DFT results

With vdW-DF-cx, we obtain for monoclinic Li2MoO3(TeO3) (space group P21/c, #14) a ΔEf of -1.9 eV/atom.
Calculations on beryllonite (NaBePO4) with r²SCAN+D4 yield a ΔEf of -2.7 eV/atom.
When PtAs2 (Pa-3) is measured, the formation enthalpy is -175.7 kJ/mol, or -0.6071 eV/atom (powder, 298 K, torsion effusion decomposition pressures). Calculations on pyrite-type PtAs2 with SCAN yield a ΔEf of -0.7 eV/atom.
With HSE06 hybrid DFT, we obtain for cubic SiP2O7 (space group Pa-3, #205) a ΔEf of -2.4 eV/atom.